Calculated properties

ordered HfGe0.5Sn0.5 (R3m)
functional: r2SCAN
remark: without LO-TO splitting
ω_max(Γ): 216 1/cm

H-phase CSTi2
functional: PBE
N(E) within ~0.2 eV of EF: 0.252 states/eV per atom

ordered AlAs0.5P0.5 (Imm2)
functional: PET-OMAD-S (machine-learned potential)
volume per atom: 17.2 A^3/atom

O2PbSn, nanosheet, +1.5% uniaxial strain along a shortest lattice vector
functional: HSE06
calculated band gap: 3.32 eV

I2LaTe2, nanosheet, on the lattice of HfTe2I2
functional: PBEsol
remark: doubtful
reciprocal of the direction-averaged inverse hole effective mass: 0.555 m0

AgAsLi2 (Cmcm), on the lattice of Li2AgSb
functional: revPBE+D3(BJ)
calculated Eg^dir: 0.480 eV

hcp Re (P63/mmc)
functional: PBEsol
N(E) within ~0.2 eV of EF: 0.785 states/eV per atom
ħω_p (directional average): 7.720 eV
intraband plasma frequency ωp (E ∥ ab): 7.108 eV
ħω_p,c: 8.818 eV
⟨ρλ⟩ (orientational average): 5.837 10⁻¹⁶ Ω m²
ρλ perpendicular to the c-axis: 6.839 10⁻¹⁶ Ω m²

delta-MoN (P63mc), +1% biaxial strain in the (0001) plane
functional: MACE-MPA-0 (machine-learned potential)
volume per atom: 10.1 A^3/atom
measured: unstrained MoN (P63mc): volume 10.01 Å³/atom (diffraction)